DFT results

| Crystal | Symmetry | System | expt. | Theory | Remark | Result |
|---|---|---|---|---|---|---|
| ordered Ga₀.₇₅Al₀.₂₅N | #8 | - | - | DFT (LDA) | - | lattice parameter a 11.56 Å; b 3.140 Å; c lattice constant 5.435 Å; calculated density 5.569 g/cm3; mean NN distance 1.906 Å; ∠(a, c) of the conventional cell 118.0 ° |
| alpha-GeSe | - | uniaxial [001] strain of -1.5% | - | DFT (LDA) | - | energy relative to the unstrained structure 0.423 meV/atom; axial stress under uniaxial loading (tensile positive) -0.344 GPa |
| L10 NiFe | #123 | at a pressure of 5 GPa | NiFe (alloy, Fm-3m) at ambient pressure: saturation moment per atom 1.64 μB (magnetic induction) | DFT-PBE | - | magnetization M 1.60 μB per atom |
| Pb₂SnTi₃O₉ | #164 | - | - | r2SCAN+rVV10 | - | hole effective mass mh* harmonically averaged over directions 0.441 m₀ |
| ordered In₀.₅Al₀.₅N | #156 | - | In0.5Al0.5N (alloy, wurtzite, P63mc): optical gap 2.56 eV (film, sputtered on sapphire, degenerate n-type 10^20-10^21 cm-3, Burstein-Moss shifted) | DFT-PBE | - | calculated E_gap 0.88 eV |
| 2H-SnS2 | P-3m1 | +0.8% biaxial strain in the (0001) plane | - | PBE+D3(BJ) | - | out-of-plane strain ε⊥ for the (0001) orientation -0.717 % |
| Pt₅Pd₃Si₈ | #6 | uniaxial [001] strain of +1% | - | DFT-PBEsol | - | lattice parameter a 5.546 Å; b 3.546 Å; c lattice constant 12.05 Å; calculated density 10.64 g/cm3; mean NN distance 2.425 Å; smallest first-neighbour distance of platinum 2.417 Å |
| Mn3RhN | Pm-3m | +1.2% biaxial strain in the (001) plane | - | DFT-PBE | doubtful | D(E) averaged from about 0.2 eV below to about 0.2 eV above EF 1.312 states/eV per atom |